According to r2SCAN+U ΔSCF, scaled to measurement, HLaO$_3$Si (P$\bar{6}$2c) has an estimated E$_{abs}$ (Ce³⁺, lowest 4f→5d) of 3.96 eV. At the r2SCAN+U ΔSCF, scaled to measurement level, La$_4$O$_9$Sr$_3$ (Cc) shows an estimated E$_{abs}$ (Ce³⁺, lowest 4f→5d) of 2.68 eV. According to PBEsol ΔSCF, scaled to measurement, C$_2$GdKO$_6$ (C2/c) has an estimated E$_{abs}$ (Ce³⁺, lowest 4f→5d) of 3.44 eV. According to r2SCAN+U ΔSCF, scaled to measurement, LiSrGaN2 (C2/m) has an estimated E$_{abs}$ (Ce³⁺, lowest 4f→5d) of 2.30 eV. At the r2SCAN+U ΔSCF, scaled to measurement level, Ba$_3$H$_5$I (P$\bar{6}$m2) shows an estimated E$_{abs}$ (Ce³⁺, lowest 4f→5d) of 2.71 eV. At the r2SCAN+U ΔSCF, scaled to measurement level, BeCaO$_5$Y$_2$ (Pna2$_1$) shows an estimated E$_{abs}$ (Ce³⁺, lowest 4f→5d) of 2.88 eV. According to PBEsol ΔSCF, scaled to measurement, Ga$_2$O$_5$Sr$_2$ (Pbca) has an estimated E$_{abs}$ (Ce³⁺, lowest 4f→5d) of 3.23 eV. At the r2SCAN+U ΔSCF, scaled to measurement level, B$_2$GdHO$_5$ (P2$_1$) shows an estimated E$_{abs}$ (Ce³⁺, lowest 4f→5d) of 3.61 eV. According to r2SCAN+U ΔSCF, scaled to measurement, Ba2Zn2(PO4)2(TeO3) (P21/c) has an estimated E$_{abs}$ (Ce³⁺, lowest 4f→5d) of 4.29 eV. At the r2SCAN+U ΔSCF, scaled to measurement level, CFO$_3$Y (P$\bar{6}$2c) shows an estimated E$_{abs}$ (Ce³⁺, lowest 4f→5d) of 4.77 eV. According to PBEsol ΔSCF, scaled to measurement, SrSeO3 (Pnma) has an estimated E$_{abs}$ (Ce³⁺, lowest 4f→5d) of 3.86 eV. At the r2SCAN+U ΔSCF, scaled to measurement level, BaCClNS (P2$_1$/m) shows an estimated E$_{abs}$ (Ce³⁺, lowest 4f→5d) of 3.86 eV. According to r2SCAN+U ΔSCF, scaled to measurement, CaGa2B2O7 (Cmcm) has an estimated E$_{abs}$ (Ce³⁺, lowest 4f→5d) of 4.07 eV. According to r2SCAN+U ΔSCF, scaled to measurement, Lu$_2$O$_3$ (Pnma) (remark: in a strongly distorted host) has an estimated E$_{abs}$ (Ce³⁺, lowest 4f→5d) of 2.50 eV. At the PBEsol ΔSCF, scaled to measurement level, GdO$_3$Sc (Pnma) shows an estimated E$_{abs}$ (Ce³⁺, lowest 4f→5d) of 3.54 eV. According to PBEsol ΔSCF, scaled to measurement, SrLu2O4 (Pnma) has an estimated E$_{abs}$ (Ce³⁺, lowest 4f→5d) of 2.67 eV. At the PBEsol ΔSCF, scaled to measurement level, monoclinic La$_2$O$_5$Si shows an estimated E$_{abs}$ (Ce³⁺, lowest 4f→5d) of 3.52 eV. At the r2SCAN+U ΔSCF, scaled to measurement level, SrSiTeO6 (P312) shows an estimated E$_{abs}$ (Ce³⁺, lowest 4f→5d) of 3.82 eV. According to r2SCAN+U ΔSCF, scaled to measurement, La$_2$O$_5$Sr$_2$ (Cc) has an estimated E$_{abs}$ (Ce³⁺, lowest 4f→5d) of 2.77 eV. At the r2SCAN+U ΔSCF, scaled to measurement level, Ca$_3$PbSe$_4$ (R$\bar{3}$m) shows an estimated E$_{abs}$ (Ce³⁺, lowest 4f→5d) of 2.67 eV. According to r2SCAN+U ΔSCF, scaled to measurement, C$_3$Ca$_2$Na$_2$O$_9$ (Amm2) has an estimated E$_{abs}$ (Ce³⁺, lowest 4f→5d) of 3.80 eV. According to r2SCAN+U ΔSCF, scaled to measurement, SrAl2SiO3N2 (P212121) has an estimated E$_{abs}$ (Ce³⁺, lowest 4f→5d) of 3.69 eV. According to PBEsol ΔSCF, scaled to measurement, monoclinic Gd$_2$O$_5$Si has an estimated E$_{abs}$ (Ce³⁺, lowest 4f→5d) of 3.42 eV. According to r2SCAN+U ΔSCF, scaled to measurement, Ca$_2$O$_6$SbY (R$\bar{3}$) has an estimated E$_{abs}$ (Ce³⁺, lowest 4f→5d) of 2.94 eV.